First-principles data

[HLE17] BaHfSb2O8 (C2/m): effective mass of electrons = 0.65 m₀
[PBEsol] CdMg2Zn2Se5 (cadmium magnesium zinc selenide) (R3m): minimum optical phonon frequency ω_min at the Γ point (imaginary modes negative) = 24.99 cm-1
[PBEsol] Sr2FeTaO6 (strontium iron tantalum oxide) (Fm-3m) (remark: not the ground state): volume = 12.4 Å^3/atom; vs lab value: Sr2FeTaO6 (P21/c): volume = 12.57 Å³/atom (diffraction)
[PET-MAD-S 1.6 (machine-learned potential)] YTiSb (yttrium titanium antimonide) (P4/nmm): elastic stiffness c44 = 43.07 GPa, VRH Poisson's ratio = 0.274, polycrystalline P-wave velocity = 4.647 km s⁻¹, transverse elastic wave velocity in the polycrystal = 2.594 km s⁻¹, elastic Debye temperature θ_D = 300.1 K
[r2SCAN] RbScSe2 (rubidium scandium selenide) (R-3m): m_h* (harmonic average over directions) = 0.420 m₀
[r2SCAN] intermetallic BaLa2Ag3 (P4/mmm): electronic DOS in a window of about ±0.2 eV centered on the Fermi energy = 0.861 states/eV per atom, Drude plasma energy ħω_p averaged over directions = 4.223 eV, unscreened plasma energy in the basal plane = 4.608 eV, Drude ħω_p (c-axis component) = 3.322 eV, bulk resistivity × MFP, directional mean = 13.45 10⁻¹⁶ Ω m², in-plane ρ_0 × λ (⊥ c) = 11.47 10⁻¹⁶ Ω m²
[PBEsol] intermetallic NbTi2Mo3 (Amm2): electron-phonon resistivity at 300 K = 25.4 μΩ·cm
[PBEsol] CsNaMoCl6 (P312), +2.4% biaxial strain in the (0001) plane, other dimensions held: magnetic moment = 0.22 μB/atom